[DFT-LDA] ZrNb3Al2C2 [P3m1, trigonal]: average volume per atom = 15 Å³ per atom
[revPBE] Cd2HgTe3 [I-4m2, tetragonal]: average volume per atom = 38 Å³ per atom
[r2SCAN meta-GGA] CoFe [P-6m2], -1% biaxial strain in the (0001) plane: average volume per atom = 11 Å³ per atom; vs expt.: unstrained CoFe (Pm-3m): volume 11.66 Å³/atom (diffraction)
[DFT (PBEsol)] Sr2HfPbO6 [P4/mmm, tetragonal], at p = 6 GPa: average volume per atom = 14 Å³ per atom
[Vashishta (force field)] zinc-blende InP [F-43m, cubic], under biaxial strain of +2% in the (001) plane: average volume per atom = 26 Å³ per atom; vs expt.: unstrained InP (F-43m): volume 25.03 Å³/atom (diffraction)
[r2SCAN meta-GGA] TlBiSe2 [R-3m]: average volume per atom = 30 Å³ per atom
[PBE+U] EuCo10Si2 [P4/nmm]: average volume per atom = 12 Å³ per atom
[DFT (PBE)] RuCoIr2Si8 [P2/m, monoclinic], at p = 2.5 GPa: average volume per atom = 15 Å³ per atom
[DFT-LDA] MoRu [P-6m2, hexagonal]: average volume per atom = 14 Å³ per atom
[Stillinger-Weber (force field)] Zn8S7Se [Pm, monoclinic]: average volume per atom = 20 Å³ per atom
[PET-MAD-S 1.6 (machine-learned potential)] NbMoN2 [P-3m1], -2.4% biaxial strain in the (10-10) plane: average volume per atom = 10 Å³ per atom
[DFT (PBE)] FeCoB2 [Amm2, orthorhombic], +2% [100] uniaxial strain: average volume per atom = 8 Å³ per atom
[DFT (PBE)] Mg2ZrSnO6 [Fm-3m, cubic]: average volume per atom = 14 Å³ per atom
[r2SCAN meta-GGA] Li5TaO5 [C2/m, monoclinic]: average volume per atom = 10 Å³ per atom
[PBE+U] SrPr2Ni2O7 [Cmcm]: average volume per atom = 13 Å³ per atom
[PBE+D3(BJ)] SbVBi2I2 [P-6m2, hexagonal]: average volume per atom = 28 Å³ per atom